Calculations on stannite-type Cu2HgSiTe4 with WC (remark: doubtful: the gap is so narrow that the bands may be crossed or inverted) yield a calculated minimum direct energy gap of 0.074 eV.
With TASK, we obtain for alpha-tellurium dioxide a calculated minimum direct energy gap of 4.147 eV. As measured, it has a smallest direct gap of 3.79 eV (alpha-TeO2 (paratellurite), powder, diffuse reflectance spectroscopy).
Calculations on B3As2Sb [Imm2, no. 44] (-1.2% (010) biaxial strain) with HSE06 yield a calculated minimum direct energy gap of 1.896 eV.
Calculations on AlPS4 (aluminum thiophosphate) [I-4, no. 82] (+1.5% (001) biaxial strain) with HSE06 yield a calculated minimum direct energy gap of 3.811 eV.
Calculations on Mg2GaBiO6 [R3, no. 146] (-1.5% (10-10) biaxial strain) with GW (G₀W₀@HSE06) yield a calculated minimum direct energy gap of 3.698 eV.
With PBEsol, we obtain for Cu3In2AlO6 [C2/m] a calculated minimum direct energy gap of 0.797 eV.
With HSE06, we obtain for Cd2Hg3STe4 [Cm, no. 8] (uniaxially strained by -1.6% along [010]) a calculated minimum direct energy gap of 0.317 eV.
With HSE06, we obtain for SnSe [P3m1] (+2.4% biaxial strain in the (0001) plane, other dimensions held) a calculated minimum direct energy gap of 1.165 eV. Measurements on unstrained SnSe (orthorhombic (GeS-type, Pnma)) find a smallest direct gap of 1.07 eV (single crystal, 20 K, photoreflectance).
Calculations on MoTe2 (molybdenum ditelluride) [P-6m2, no. 187] with GLLB-SC yield a calculated minimum direct energy gap of 1.514 eV. In the lab, MoTe2 (P63/mmc) shows a smallest direct gap of 1.03 eV (room-temperature photoluminescence).
With HSE06, we obtain for Rb2LuAgCl6 [Fm-3m, no. 225] a calculated minimum direct energy gap of 5.584 eV.
Calculations on tetragonal zirconium dioxide (-2% (100) biaxial strain) with evGW0@PBEsol yield a calculated minimum direct energy gap of 5.930 eV. In the lab, ZrO2 (tetragonal, P42/nmc) shows a smallest direct gap of 5.87 eV (film, nanostructure, 5 nm layers in Al2O3 nanolaminate, Al2O3 absorption subtracted, optical transmission and reflection).
With GW (G₀W₀@HSE06), we obtain for InAl3SbAs3 [P3m1, no. 156] (fixed GaAl3SbAs3 cell) a calculated minimum direct energy gap of 1.605 eV.
With HSE06, we obtain for MgTa2O6 [Imm2] a calculated minimum direct energy gap of 4.633 eV. In experiments on MgTa2O6 (P42/mnm), the optical gap is 4.28 eV (at an unstated temperature, from the absorption edge in transmission, on a single crystal).
With PBEsol+D3(BJ), we obtain for Mg3ZnO4 [P-6m2] a calculated minimum direct energy gap of 2.692 eV.
Calculations on CaMg2NBi [P4/mmm] (on the lattice of CaMg2NSb) with r²SCAN (remark: doubtful: the gap is so narrow that the bands may be crossed or inverted) yield a calculated minimum direct energy gap of 0.037 eV.
Calculations on GaAl3BAs5 [R3m] (-2.25% biaxial strain in the (0001) plane) with RS-DDH yield a calculated minimum direct energy gap of 0.928 eV.
Calculations on MgCdZn3Se5 [R3m, no. 160] with DSH yield a calculated minimum direct energy gap of 2.569 eV.
Calculations on Sc2O2S (scandium oxysulfide) [P-3m1, no. 164] (-1.5% (0001) biaxial strain) with sX-LDA yield a calculated minimum direct energy gap of 3.564 eV.
With DD-r2SCANH, we obtain for KIrSe2 [R-3m, no. 166] a calculated minimum direct energy gap of 1.976 eV.
Calculations on GaS [Pnnm] with DD-r2SCANH yield a calculated minimum direct energy gap of 3.190 eV. Experimentally, GaS (phase not stated) has a smallest direct gap of 3.05 eV (single crystal, 77 K).
Calculations on SrMg2SbBi [P3m1, no. 156] (fixed BaMg2SbBi cell) with r²SCAN yield a calculated minimum direct energy gap of 1.248 eV.
Calculations on RbKBr2 [Fm-3m] with revPBE0 yield a calculated minimum direct energy gap of 6.040 eV.
Calculations on KAs4O6I [P6/mmm, no. 191] with LDA yield a calculated minimum direct energy gap of 2.841 eV.
With r²SCAN, we obtain for BaMoSe4 [I41/a] a calculated minimum direct energy gap of 0.876 eV.